In experiments on unstrained AlN (P63mc), the band gap is 5.9 eV. According to HSE03, wurtzite AlN [P63mc] (+1.5% biaxial strain in the (0001) plane) has a calculated direct gap Eg,dir of 4.969 eV.
At the HSE06@PBE level, a 2D sheet of lead mercury bromide PbHgBr4 shows a calculated direct gap Eg,dir of 3.362 eV.
At the HSE06@PBE level, a 2D sheet of molybdenum sulfide MoS2 shows a calculated direct gap Eg,dir of 2.389 eV.
According to DFT-PBE, Ba2InNbO6 [P4/mmm] (at 6 GPa) (remark: doubtful: the gap is so narrow that the bands may be crossed or inverted) has a calculated direct gap Eg,dir of 1.402 eV.
When unstrained PbS0.5Se0.5 (alloy, Fm-3m) is measured, the band gap is 0.33 eV (300 K). At the DFT-PBE level, ordered PbS0.5Se0.5 [R-3m, no. 166] (+1.5% biaxial strain parallel to (0001)) shows a calculated direct gap Eg,dir of 0.488 eV.
According to hybrid DFT (HSE06), PbMgSSe [P3m1, no. 156] (at 2 GPa) has a calculated direct gap Eg,dir of 1.767 eV.
According to DFT-PBE, cubic perovskite KMgF3 (+1.5% uniaxial strain parallel to [110]) has a calculated direct gap Eg,dir of 7.550 eV.
At the hybrid DFT (HSE06) level, the calcium lead titanium oxide CaPbTi2O6 [P4mm, no. 99] shows a calculated direct gap Eg,dir of 3.858 eV.
According to PBE0@PBE, Ga2AlInO6 [R3] has a calculated direct gap Eg,dir of 5.109 eV.
According to DFT-PBEsol, ordered Sc0.5In0.5N [R-3m, no. 166] (-2.4% biaxial strain parallel to (0001)) has a calculated direct gap Eg,dir of 2.668 eV.
In the lab, SnO (P4/nmm) at ambient pressure shows a smallest direct gap of 2.5 eV. At the DFT (LDA) level, the tin oxide SnO [Pmn21, no. 31] (at 1 GPa) shows a calculated direct gap Eg,dir of 1.893 eV.
According to GLLB-SC, ordered Ge0.5Si0.5AsCl [C2, no. 5] (+2.25% biaxial strain parallel to (001)) has a calculated direct gap Eg,dir of 1.958 eV.
At the GW (G0W0@PBE) level, ordered HfS1.75Se0.25 [P3m1, no. 156] shows a calculated direct gap Eg,dir of 1.648 eV.
At the HSE06@PBE level, a sheet of AlTe shows a calculated direct gap Eg,dir of 2.472 eV.
According to r²SCAN+rVV10, a 2D sheet of ordered GeS0.5Se0.5 (+4% in-plane biaxial strain) has a calculated direct gap Eg,dir of 1.544 eV.
In the lab, PbHfO3 (perovskite, Pbam) shows a band gap of 3.4 eV (optical measurement). According to DFT (r2SCAN), cubic PbHfO3 [Pm-3m] has a calculated direct gap Eg,dir of 2.915 eV.
In experiments on unstrained Bi2Se3 (tetradymite type, R-3m), the band gap is 0.28 eV. According to HSE06@PBE, Bi2Se3 [Pnma] (-0.8% biaxial strain in the (010) plane) has a calculated direct gap Eg,dir of 1.323 eV.
At the DFT-PBE level, ordered In0.5Ga0.5AlSe3 [Cm, no. 8] shows a calculated direct gap Eg,dir of 0.770 eV.
At the DFT-PBEsol level, ordered Sc0.25Al0.25Ga0.5N [Pm, no. 6] shows a calculated direct gap Eg,dir of 2.783 eV.
At the hybrid DFT (HSE06) level, ordered ZnS0.5Se0.5 [P3m1, no. 156] (at 3 GPa) shows a calculated direct gap Eg,dir of 2.625 eV.
According to rev-vdW-DF2, ordered Sn0.5Ge0.5S2 [P-3m1, no. 164] (at the lattice parameters of SnGeSe4) has a calculated direct gap Eg,dir of 0.355 eV.
At the RPBE level, In5AlP5As [P3m1, no. 156] shows a calculated direct gap Eg,dir of 0.766 eV.
At the hybrid DFT (HSE06) level, the lead magnesium nitride PbMg2N2 [P-3m1, no. 164] (at the lattice parameters of CaMg2N2) (remark: doubtful: the step to a band edge, which was taken from another method's bands, may not hold here) shows a calculated direct gap Eg,dir of 0.817 eV.
According to DFT-PBEsol, ordered Sn0.5Si0.5O2 [Cmmm, no. 65] (-0.5% biaxial strain parallel to (001)) has a calculated direct gap Eg,dir of 2.223 eV.